At the strained cells' stresses (r2SCAN) level, Cu2InAlSeS3 (P1) shows a longitudinal elastic stiffness given to AMSET of 113 GPa.

According to r2SCAN, NiPtF6 (R-3) has a magnetic moment per atom of 0.2 Bohr magnetons per atom. As measured, it has a saturation moment per atom of 0.136 μB (LiSbF6 type, 4.2 K, magnetization vs 1/H).

At the r2SCAN+U level, erbium orthovanadate (I4_1/amd) shows a volume per atom of 13 A^3/atom. In experiments on it, the volume is 13.17 Å³/atom (diffraction).

According to r2SCAN, a (010) slab of Nb7Mo2 (Immm) has a surface formation energy of 2.5 J m-2.

According to phonons at Γ and the response to a field (r2SCAN+rVV10), Mg2PN3 (Cmc21) has a low-frequency dielectric constant used as input to AMSET of 9.2 and an effective polar optical phonon energy ħω_po of 93 meV.

At the r2SCAN+rVV10 level, TbNiIn2 (Cmcm) (remark: 4f moments left out) shows a magnetic moment per atom of 0.0 Bohr magnetons per atom.

According to r2SCAN+rVV10, K2Dy4Cu4S9 (C2/m) has a volume per atom of 21 A^3/atom. Experiment gives K2Dy4Cu4S9 (C2/m) a volume of 21.20 Å³/atom (diffraction).

According to phonons at Γ and the response to a field (r2SCAN), CaInBr3 (Cmcm) has an effective polar optical phonon energy ħω_po of 14 meV.

According to r2SCAN, with HSE06's ε∞, gadolinium orthogallate (Pnma) has a low-frequency dielectric constant of 20.

At the r2SCAN level, In7GaO12 (C2/c) shows a volume per atom of 13 A^3/atom.

At the r2SCAN+U level, Li2CoTi3(PO4)6 (R3) shows an elastic shear modulus of 51 GPa and an E-modulus of 131 GPa.

According to r2SCAN, Fe5Sn (P-3m1) has a volume per atom of 13 A^3/atom.

At the r2SCAN+rVV10 level, Mg3Al2Se6 (R-3m) shows a bulk modulus of 43 GPa.

According to HSE06, MgBeGe2As4 (I-4) has an E_form of -0.2 eV/atom.

At the r2SCAN level, Ag2Zn7 (Cmcm) shows a volume per atom of 15 A^3/atom.

At the Boltzmann equation in the hybrid HSE06 level, Ba4Cu2O7 (P21/c) (temperature: 300) shows an orientationally averaged κph at T = 300 K from the BTE with HSE06 force constants of 3.31 W/m·K, a lowest principal lattice thermal conductivity (LTC) at 300 K from an HSE06 phonon BTE calculation of 3.19 W/m·K, a ratio of maximum to minimum directional lattice thermal conductivity at 300 K from the Boltzmann transport equation with HSE06 of 1.06, a phonon ⟨Γ/ω⟩ at 300 K (HSE06, BTE) of 2.78 % and a HSE06 BTE fraction of phonon thermal conductivity arising from intermode tunneling at 300 K of 8.89 %.